Simulation summary

ordered Si2.5Ge0.5N4 (Pm), +0.75% biaxial strain in the (001) plane by HSE06@PBE → calculated electronic band gap 5.32 eV
ZrTi2VSi4 (Pmm2) by DFT (LDA) (remark: doubtful: the k-mesh, or the interpolation on it, may be too coarse) → density of states N(E) averaged over approximately EF ± 0.2 eV 0.577 states/eV per atom
CaMn2Sb2 (P-3m1), at 2 GPa by HSEsol → largest single-site spin moment (m_max) 4.263 μ_B; vs experiment: CaMn2Sb2 (trigonal CaAl2Si2-type, P-3m1) at ambient pressure: ordered moment 2.8 μB (for Mn, neutron diffraction)
IrRh2Al3 (C2/m), -2.4% biaxial strain in the (001) plane by DFT-PBEsol → volume per atom 12.8 Å3/atom
TiWO5 (Amm2), -1.6% uniaxial strain along [010] by DFT (LDA) → density of states N(E) averaged over approximately EF ± 0.2 eV 0.094 states/eV per atom, energy difference ΔE with respect to the unstrained lattice 3.425 meV per atom, stress along the uniaxial loading direction (positive for tension) -5.052 GPa
NiAl (R-3m) by MACE-MPA-0 (machine-learned potential) → volume per atom 13.1 Å3/atom; vs experiment: NiAl (Pm-3m): volume 11.96 Å³/atom (diffraction)
YLaSi2O7 (C2) by DFT-PBEsol → formation energy from the elements -3.31 eV per atom
Cu5S3Se2 (R3m) by MACE-MPA-0 (machine-learned potential) → volume per atom 19.2 Å3/atom
ordered Sn0.25Ge0.125Si0.625 (Cmm2) by DFT-PBE → volume per atom 24.4 Å3/atom
Gd4Ni13B4 (Cmmm) by PBE+U → formation energy from the elements -0.35 eV per atom
CaFe2As2 (I4/mmm), on the lattice of BaFe2As2 by DFT-PBE → density of states N(E) averaged over approximately EF ± 0.2 eV 0.836 states/eV per atom, spin polarisation near the Fermi level -22.03 %, largest single-site spin moment (m_max) 2.444 μ_B; vs experiment: unstrained CaFe2As2 (I4/mmm): ordered moment 0.8 μB (for Fe)
MgCu4O5 (R-3m) by MACE-MPA-0 (machine-learned potential) → volume per atom 9.6 Å3/atom
RhCo (P-6m2), +1% biaxial strain in the (0001) plane by DFT-PBEsol (remark: without LO-TO splitting) → ω_max(Γ) 279 cm^-1
C15 ScAl2, at 10 GPa by DFT-PBEsol → density of states N(E) averaged over approximately EF ± 0.2 eV 0.596 states/eV per atom
ordered Sn0.5Si1.5GeC (Cm), +2% uniaxial strain along [001] by PW91 → calculated electronic band gap 0.00 eV
Ba3Ti2SnO9 (Cmmm) by DFT-r2SCAN → electron effective mass m* 2.33 mₑ
TiSO5 (Pnma), +1.5% shear strain between [100] and [001] by DFT-PBE (remark: doubtful) → mh* (harmonic average over directions) 1.640 mₑ
ordered W0.5Mo0.5 (Ama2), -0.8% biaxial strain in the (010) plane by DFT-r2SCAN → density of states N(E) averaged over approximately EF ± 0.2 eV 0.367 states/eV per atom, energy difference ΔE with respect to the unstrained lattice 3.265 meV per atom, ⟨σ∥⟩ (tension positive) -3.941 GPa
ZrTi3Ge4Si4 (C2) by DFT-PBEsol → volume per atom 15.3 Å3/atom
MgZn5S4Te2 (P3m1), +3% biaxial strain in the (0001) plane by HSE06@PBE → calculated electronic band gap 1.19 eV
Ba3Si6N4O9 (P3), -3% biaxial strain in the (0001) plane by DFT-PBEsol → energy difference ΔE with respect to the unstrained lattice 18.16 meV per atom, ⟨σ∥⟩ (tension positive) -6.715 GPa
Mn3CuZn4 (Im-3m) by DFT-PBE → lattice parameter a 6.021 Å, mass density 7.455 g/cm3, average nearest-neighbor distance 2.607 Å
α-Al2O3 (R-3c) by DFT-PBEsol → formation energy from the elements -3.15 eV per atom; vs experiment: formation enthalpy -1675.7 kJ/mol (α)
NaInO2 (R-3m), +2.4% biaxial strain in the (0001) plane, other dimensions held by revPBE+D3 → energy difference ΔE with respect to the unstrained lattice 10.83 meV per atom, ⟨σ∥⟩ (tension positive) 5.232 GPa
Sr2NCl (R-3m) by DFT-PBE → formation energy from the elements -1.44 eV per atom
SnPbGe2 (P3m1) by PET-OMAD-S (machine-learned potential) → formation energy from the elements 0.16 eV per atom
FeCoO2 (P2/m), -2.25% biaxial strain in the (100) plane by DFT-PBEsol → largest single-site spin moment (m_max) 3.397 μ_B, ⟨σ∥⟩ (tension positive) -6.565 GPa
MoSSe (P-6m2), +1.5% biaxial strain in the (0001) plane by GFN1-xTB (tight binding) (remark: doubtful: it relaxed to a cell whose proportions differ from the given one's by over 8%; without LO-TO splitting) → ω_max(Γ) 381 cm^-1; vs experiment: MoSSe (Janus 2H-type monolayer, P3m1): highest zone-centre phonon 441 cm⁻¹ (monolayer, 298 K, Raman)
WP (Fm-3m), at 2.5 GPa by LDA (VWN) (remark: doubtful) → average electron speed at the Fermi level 5.192 10⁵ m/s
ordered In0.5Ga0.5Sb (P3m1), -3.6% biaxial strain in the (10-10) plane, other dimensions held by DFT (LDA) → energy difference ΔE with respect to the unstrained lattice 33.03 meV per atom, ⟨σ∥⟩ (tension positive) -5.157 GPa
Mn3NiN (P4/mmm) by DFT-PBEsol → density of states N(E) averaged over approximately EF ± 0.2 eV 0.940 states/eV per atom, spin polarisation near the Fermi level 48.72 %, largest single-site spin moment (m_max) 2.731 μ_B
NbSi4C3Ge2 (P3m1) by MACE-MPA-0 (machine-learned potential) (remark: without LO-TO splitting) → ω_max(Γ) 740 cm^-1